First-principles data

With GGA-PBE, we obtain for ZrAl2Sn (Pmm2) a unit-cell edge length a of 3.078 Å, a b of 5.077 Å, a lattice parameter c of 5.177 Å, a ρ of 5.418 g/cm³ and a maximum first-shell bond length around aluminum of 3.108 Å.

With GGA-PBEsol, we obtain for Sn3GeO8 (Pmmm) a unit-cell edge length a of 3.142 Å, a b of 6.608 Å, a lattice parameter c of 6.673 Å, a ρ of 6.673 g/cm³, an average nearest-neighbor distance ⟨dNN⟩ of 1.997 Å and a minimum distance from Ge to its nearest neighbors of 1.937 Å.

With GGA-PBEsol, we obtain for ordered NiGe0.5Si0.5 (No. 26) ((001) biaxial strain, ε = +1.2%) a unit-cell edge length a of 3.469 Å, a b of 5.696 Å, a lattice parameter c of 5.129 Å, a ρ of 7.148 g/cm³, an average nearest-neighbor distance ⟨dNN⟩ of 2.298 Å and a minimum distance from Ni to its nearest neighbors of 2.274 Å.

With PBE+D3(BJ), we obtain for Bi4S3Te3 (R3m) (-2% uniaxial strain along [1-100]) a unit-cell edge length a of 4.130 Å, a lattice parameter c of 58.12 Å, a ρ of 7.535 g/cm³, an average nearest-neighbor distance ⟨dNN⟩ of 2.938 Å, a minimum distance from Te to its nearest neighbors of 3.008 Å and a maximum first-shell bond length around tellurium of 3.030 Å.

With GGA-PBEsol, we obtain for rutile vanadium(IV) oxide (ISPIN = 1) a unit-cell edge length a of 4.571 Å, a lattice parameter c of 2.744 Å, a ρ of 4.804 g/cm³ and an average nearest-neighbor distance ⟨dNN⟩ of 1.897 Å. As measured, VO2 (C4 (rutile type), P42/mnm) has a density of 4.65 g/cm³. As measured, VO2 (rutile, P42/mnm) has a = 4.555, c = 2.851 Å (metallic phase, above transition temperature).

With GGA-PBE, we obtain for Ni4TbSi (No. 65) ((001) biaxial strain, ε = +0.5%) a unit-cell edge length a of 5.101 Å, a b of 8.216 Å, a lattice parameter c of 3.944 Å, a ρ of 8.474 g/cm³, an average nearest-neighbor distance ⟨dNN⟩ of 2.455 Å and a minimum distance from Si to its nearest neighbors of 2.360 Å. In experiments on Ni4TbSi (Cmmm), a = 5.048, b = 8.205, c = 3.942 Å (1.5 K, neutron powder diffraction, on the paper's own axes).

With GGA-PBEsol, we obtain for Hg2BrI (I4mm) (+1% biaxial strain in the (110) plane) a unit-cell edge length a of 4.755 Å, a lattice parameter c of 11.54 Å, a ρ of 7.738 g/cm³, an average nearest-neighbor distance ⟨dNN⟩ of 2.646 Å, a minimum distance from Br to its nearest neighbors of 2.610 Å and a maximum first-shell bond length around bromine of 2.610 Å.

Calculations on NbY (No. 8) (uniaxial [100] strain of -1%) with GGA-PBE yield a unit-cell edge length a of 9.224 Å, a b of 6.047 Å, a lattice parameter c of 6.032 Å, a ρ of 6.147 g/cm³, an average nearest-neighbor distance ⟨dNN⟩ of 2.896 Å and a minimum distance from Nb to its nearest neighbors of 2.590 Å.

With GGA-PBEsol, we obtain for Ti4C3 (No. 160) (uniaxial [0001] strain of +1%) a unit-cell edge length a of 3.058 Å, a lattice parameter c of 29.52 Å, a ρ of 4.741 g/cm³, an average nearest-neighbor distance ⟨dNN⟩ of 2.083 Å, a minimum distance from C to its nearest neighbors of 2.047 Å and a maximum first-shell bond length around carbon of 2.221 Å.

With PBE+U, we obtain for PtMnMgO4 (No. 74) a unit-cell edge length a of 6.070 Å, a b of 6.269 Å and a lattice parameter c of 8.732 Å.

Calculations on ordered WS1.5Se0.5 (No. 156) (uniaxial [11-20] strain of +1%) with PBE+D3(BJ) yield a unit-cell edge length a of 3.187 Å, a lattice parameter c of 12.28 Å, a ρ of 8.297 g/cm³, an average nearest-neighbor distance ⟨dNN⟩ of 2.427 Å, a minimum distance from S to its nearest neighbors of 2.404 Å and a maximum first-shell bond length around sulfur of 2.420 Å.

Calculations on SnPb3O4 (No. 6) with rev-vdW-DF2 yield a unit-cell edge length a of 5.574 Å, a b of 4.675 Å, a lattice parameter c of 5.914 Å, a ρ of 8.701 g/cm³, an average nearest-neighbor distance ⟨dNN⟩ of 2.217 Å and an angle between the a and c axes of the conventional cell of 95.12 deg.